Calculated properties

Co<sub>3</sub>NiSi<sub>8</sub> (Pm-3m), pH: 0 | a Pourbaix diagram (r²SCAN, with tabulated energies of ions and oxides) | driving force to decompose in water at pH 0 and 0.34 V 3.73 eV per atom | share of its atoms other than O and H that dissolve or leave as gas at pH 0 and 0.34 V 100 % | volume of the solids with oxygen that it turns into at pH 0 and 0.34 V, over its own 0.0